{"compound": "MgV2O6 (magnesium metavanadate)", "space_group": "C2/m", "system": "under 4 GPa pressure", "method": "DFT (PBEsol)", "remark": "without LO-TO splitting", "highest zone-center phonon frequency [cm-1]": 928, "experiment": "MgV2O6 (C2/m) at ambient pressure: highest zone-centre phonon = 925 cm⁻¹ (powder, Raman)"}
{"compound": "CoPt2Sn", "space_group": "P4/mmm", "system": "fixed RhPt2Sn cell", "method": "HSE06 hybrid DFT", "remark": "doubtful: the run may have ended in a false, metastable or unconverged electronic or spin state; without LO-TO splitting", "highest zone-center phonon frequency [cm-1]": 192}
{"compound": "TiAuGa", "space_group": "F-43m", "method": "PET-OMAD-S (machine-learned potential)", "remark": "without LO-TO splitting", "highest zone-center phonon frequency [cm-1]": 233}
{"compound": "MgZrRhIn", "space_group": "F-43m", "method": "DFT (PBEsol)", "remark": "without LO-TO splitting", "highest zone-center phonon frequency [cm-1]": 256}
{"compound": "SrMg2In2", "space_group": "I4/mmm", "method": "DFT (PBEsol)", "remark": "without LO-TO splitting", "highest zone-center phonon frequency [cm-1]": 294}
{"compound": "CdSnSeTe", "space_group": "R3m", "method": "DFT-LDA", "remark": "without LO-TO splitting", "highest zone-center phonon frequency [cm-1]": 188}
{"compound": "CaNi3ZnAl", "space_group": "P2/m", "method": "DFT-LDA", "remark": "without LO-TO splitting", "highest zone-center phonon frequency [cm-1]": 402}
{"compound": "HfTiNb8", "space_group": "Cmmm", "system": "+4.5% (010) biaxial strain, out-of-plane dimension fixed", "method": "PET-MAD-S 1.6 (machine-learned potential)", "remark": "without LO-TO splitting", "highest zone-center phonon frequency [cm-1]": 197}
{"compound": "MgHg5S2Te4", "space_group": "P3m1", "system": "under 6 GPa pressure", "method": "r2SCAN meta-GGA", "remark": "without LO-TO splitting", "highest zone-center phonon frequency [cm-1]": 402}
{"compound": "Rb2PbZnF6", "space_group": "Fm-3m", "system": "at 7.5 GPa", "method": "r2SCAN meta-GGA", "remark": "without LO-TO splitting", "highest zone-center phonon frequency [cm-1]": 568}
{"compound": "WFe2", "space_group": "Fd-3m", "method": "r2SCAN meta-GGA", "remark": "without LO-TO splitting", "highest zone-center phonon frequency [cm-1]": 452}
{"compound": "marcasite-type ruthenium dinitride", "method": "SevenNet-l3i5 (machine-learned potential)", "remark": "without LO-TO splitting", "highest zone-center phonon frequency [cm-1]": 922}
{"compound": "AgCOBr", "space_group": "Pmn21", "method": "rVV10", "remark": "without LO-TO splitting", "highest zone-center phonon frequency [cm-1]": 2063}
{"compound": "Au5Al", "space_group": "Cmmm", "method": "HSE06 hybrid DFT", "remark": "without LO-TO splitting", "highest zone-center phonon frequency [cm-1]": 183}
{"compound": "Ga2Sb4N3As3", "space_group": "Pmm2", "method": "PET-OMAD-S (machine-learned potential)", "remark": "without LO-TO splitting", "highest zone-center phonon frequency [cm-1]": 474}
{"compound": "LaPtSi", "space_group": "I41md", "system": "-1.5% biaxial strain in the (001) plane", "method": "HSE06 hybrid DFT", "remark": "without LO-TO splitting", "highest zone-center phonon frequency [cm-1]": 332}